Calculations on Ta substituting for Cd in CdAs2 (space group I4122) (1 in 8) with DFT (r2SCAN) (remark: doubtful: the moment doesn't fit the electron count, so bands are partly filled on this k-mesh) yield a total magnetic moment per cell of 1.148 μ_B and a largest single-site spin moment (m_max) of 0.733 μ_B.

Calculations on a (010) surface slab of Co2Ni3As2 (about 11 Å thick (on the ordered crystal's own axes), with Fe for the outermost Co) with hybrid DFT (HSE06) (remark: doubtful) yield a workfunction of 3.44 eV.

With DFT (r2SCAN), we obtain for ScRhCoIn (space group F-43m) a V/N of 15.5 Å³/atom.

Calculations on the (001) Ti6CO2 surface (space group Pnnm) (13.3 Å film) with DFT (r2SCAN) yield a surface formation energy of 2.04 J/m2.

Calculations on Sb substituting for Ge in MnGeO3 (space group C2/c) (1 in 8) with DFT (r2SCAN) (remark: not the ground state) yield a cell parameter a of 10.10 Å, a cell parameter along the b axis of 9.219 Å, a lattice parameter c of 5.297 Å, a mean distance between the dopant and its 4 nearest neighbours of 2.072 Å and a relative change in volume per atom of 1.467 %.

Calculations on a neutral carbon-site vacancy (V_C) (next to 4 Hf and 2 Ti) in HfTi2C3 (space group I4/mmm) (30-atom cell) with mBEEF yield an average DOS within approximately ±0.4 eV of the Fermi level of 0.169 states/eV per atom.

Calculations on a tantalum atom occupying an osmium lattice site (Ta_Os) in Rb2OsF2Br4 (space group C2/m) (1 in 4) with DFT-PBEsol yield a total magnetic moment per cell of 5 μ_B and a largest single-site spin moment (m_max) of 0.987 μ_B.

Calculations on the (110) La5AgZn4 surface (space group P4/mmm) (10.5 Å film) with PET-OMat-S (machine-learned potential) (remark: doubtful: the cells may differ in a second way, such as a distortion that only some of them made, so their differences needn't come from the stated change) yield a surface formation energy of 0.64 J/m2.

With r2SCAN+D3(BJ), we obtain for Po2Bi2Se (space group C2/m) a V/N of 34.1 Å³/atom.

Experimentally, CrPt3 (Pm-3m) has a volume of 14.52 Å³/atom (diffraction). Calculations on CrPt3 (space group P6_3/mmc) with MACE-MPA-0 (machine-learned potential) yield a V/N of 14.9 Å³/atom.

Calculations on RuRh2Co2 (space group P3m1) with hybrid DFT (HSE06) yield an average DOS within approximately ±0.4 eV of the Fermi level of 0.570 states/eV per atom, a near-E_F spin polarization of -9.86 % and a largest single-site spin moment (m_max) of 2.320 μ_B.

With r2SCAN-L, we obtain for Sc2PdZn6 (space group C2/m) (remark: doubtful: it includes the strain energy of another functional's geometry) a formation energy per atom of -0.34 eV/atom.

With DFT-PBEsol, we obtain for BaGa2Si2 (space group Cmcm) an average DOS within approximately ±0.2 eV of the Fermi level of 0.178 states/eV per atom.

With DFT (LDA), we obtain for Mo2S2SeTe (space group Cm) (remark: doubtful) an effective mass of electrons of 0.59 mₑ.

Calculations on an indium atom occupying a zinc lattice site (In_Zn) in kesterite-type Cu2ZnGeTe4 (1 in 4) with DFT (r2SCAN) yield an energy of substitution of 0.55 eV.

With hybrid DFT (HSE06), we obtain for a (110) surface slab of Fe4PtNi (about 8 Å thick (on the ordered crystal's own axes), with Ru for the outermost Fe) an average DOS within approximately ±0.2 eV of the Fermi level of 0.412 states/eV per atom, a near-E_F spin polarization of -7.12 % and a largest single-site spin moment (m_max) of 3.362 μ_B.